Calculated properties

calcium nickel silicide Ca2NiSi3 in No. 70
functional: r²SCAN
modulus of rigidity (G): 52 GPa
tensile modulus: 127 GPa

Ni-Ir compound Ni3Ir13 in No. 38, (001)-oriented surface
functional: RPBE
DFT-RPBE adsorption energy E_ads of H: -0.47 eV
DFT-RPBE adsorption energy E_ads of S: -1.86 eV
RPBE adsorption energy difference E_ads(H) − E_ads(S): 1.39 eV

lithium gadolinium nitride Li3GdN2 in No. 206, (111)-oriented surface
functional: r²SCAN+rVV10
E_vac − E_VBM: 2.39 eV

LiGd2SiB3O10 in P21
functional: an estimate of Ce³⁺'s light (r²SCAN+U ΔSCF and a learned potential's force constants)
estimated Ce³⁺ Stokes shift: 0.18 eV
estimated bandwidth of each component of the Ce³⁺ emission doublet at 300 K: 189 meV

m-TaS3
functional: r²SCAN+rVV10
volume: 18.7 A^3/atom
experiment: volume = 18.55 Å³/atom (293 K, diffraction)

lutetium protactinium oxide LuPaO4 in No. 141, helium at an interstitial site
functional: r²SCAN
He–host binding energy for a single guest atom: -1.00 eV
relaxation volume Ω_rel of an interstitial helium atom: 2.0 Å³
net cell magnetic moment change ΔM for one added He atom: 0.00 μ_B

strontium lanthanum aluminum oxide SrLa3Al4O12 in No. 123
functional: r²SCAN
ΔHf: -3.43 eV per atom

Cs3Ga7Ge6As4 in No. 216
functional: r²SCAN+rVV10
computed bandgap: 0.00 eV

Cd2TiSn2O8 in C2/m
functional: HSE06
computed bandgap: 3.42 eV

lanthanum thorium carbide LaTh3C4 in No. 221
functional: r²SCAN+rVV10
ΔHf: -0.27 eV per atom

molybdenum nickel silicide Mo2Ni3Si in No. 194
functional: r²SCAN
volume: 12.0 A^3/atom

zinc beryllium oxide ZnBeO2 in No. 33
functional: r²SCAN
theoretical density: 4.91 g/cm^3
ΔE vs. competing phases: 27 meV atom⁻¹
atomization energy per atom: 5.02 eV per atom

iron titanium oxide Fe2TiO4 in No. 227
functional: HSE06
magnetic moment per atom: 0.00 μB per atom
experiment: saturation moment per atom = 0.029 μB (ulvöspinel, in a saturating field, approximate; weak net moment of a nominal antiferromagnet)

magnesium rhodium sulfide MgRh2S4 in No. 227
functional: r²SCAN+rVV10
bulk modulus: 111 GPa

Mg2GaSbO6 in No. 146
functional: r²SCAN+rVV10
magnetic moment per atom: 0.00 μB per atom

Zr5Ge3Te in P21/c
functional: r²SCAN
modulus of rigidity (G): 65 GPa
tensile modulus: 166 GPa